DFT results

Crystal & Space group & Case & observed & Functional & Remark & Result \\
\hline
SnGaAlI6 & R3 & +0.5% uniaxial deformation along [1-100] & - & r²SCAN50 & - & computed minimum direct energy gap 5.052 eV \\
MoTi3Si2 & Cmmm & - & - & RPA@r²SCAN & - & enthalpy of formation -0.5 eV/atom \\
KInS2 & R3m & - & - & r²SCAN & - & enthalpy of formation -1.1 eV/atom \\
ordered Ba0.75Ca0.25Se & Cmmm & - & - & GGA-PBEsol & - & volume per atom 33 Å³ per atom \\
AuScBa2O4 & P4/mmm & - & - & LDA & without LO-TO splitting & highest Γ-point phonon frequency 713 1/cm \\
SeOF2 & P1 & external pressure of 1 GPa & SeOF2 (Pca21) at ambient pressure: volume 16.44 Å³/atom (diffraction) & r²SCAN+D3(BJ) & - & volume per atom 15 Å³ per atom \\
BiIrP & P21/c & - & - & HSE & - & enthalpy of formation -0.5 eV/atom \\
Ru2SrSiAs & I4mm & - & - & PET-OMat-S (machine-learned potential) & - & volume per atom 19 Å³ per atom \\
WSe3 & Im-3 & -1% equibiaxial strain in (001) & - & HISS & - & volume per atom 22 Å³ per atom \\
CdTe & P63/mmc & - & CdTe (F-43m): highest zone-centre phonon 141 cm⁻¹ (Raman scattering) & GGA-PBEsol & without LO-TO splitting & highest Γ-point phonon frequency 124 1/cm \\
Mo5Ru2Nb & I4/mmm & - & - & rev-vdW-DF2 & - & N(E) within ~0.2 eV of E_F 1.225 states/eV per atom \\
CuSiO3 & Pmma & -0.5% biaxial strain in the (001) plane & - & rVV10 & not the ground state; without LO-TO splitting & highest Γ-point phonon frequency 1019 1/cm \\
Li2CsP & R-3m & in the CsLi2As lattice & - & HSE & - & computed minimum direct energy gap 1.372 eV \\
ordered In0.6Ga0.4P0.4As0.6 & C2 & - & - & TASK & - & electron effective mass m* 0.08 m₀ \\
RaSnF6 & R-3 & at 6 GPa & - & SOGGA11-X & - & computed band gap 10.1 eV \\
GaFe & Pm-3m & in the FeAl lattice & - & r²SCAN & - & magnetic moment per atom 1.0 μB per atom \\
InB4NAs4 & R3m & +2.4% equibiaxial strain in (10-10) & - & HSE & - & computed minimum direct energy gap 0.634 eV; strain energy per atom 16.46 meV/atom; mean in-plane normal stress in the tension-positive convention 7.482 GPa \\
orthorhombic SiS2 & - & ε = -2.25% along [010], all other strain components zero & - & PBEsol+D3(BJ) & doubtful: it relaxed to a cell whose proportions differ from the given one's by over 8% & strain energy per atom 0.903 meV/atom; uniaxial stress σ (positive in tension) -0.448 GPa \\
chalcopyrite MgGeP2 & - & external pressure of 1.5 GPa & - & MACE-MPA-0 (machine-learned potential) & - & volume per atom 22 Å³ per atom \\
MgZn3O4 & Cmmm & -1.6% uniaxial strain along [100] & - & GGA-PBEsol & - & volume per atom 10 Å³ per atom \\
luzonite-type In0.25Ga0.75N & - & - & - & GGA-PBEsol & - & Voigt–Reuss–Hill shear modulus 87.55 GPa; Young's modulus (Voigt–Reuss–Hill average) 224.4 GPa; maximum zone-centre vibrational frequency of the computational cell 649.6 1/cm; ΔH_mix relative to GaN (F-43m) and InN (F-43m) 41.71 meV/atom; Poisson's ratio (Voigt–Reuss–Hill average) 0.282; empirical Vickers hardness estimate 13.22 GPa \\
BiIn2SbSe4 & P2/m & -0.8% equibiaxial strain in (001) & - & PET-OMAD-S (machine-learned potential) & without LO-TO splitting & highest Γ-point phonon frequency 161 1/cm \\
GaK2BC2 & C2/m & - & - & HSE & - & computed band gap 0.0 eV \\
MnGa2O4 & P-3m1 & - & - & r²SCAN+rVV10 & not the ground state; without LO-TO splitting & highest Γ-point phonon frequency 698 1/cm \\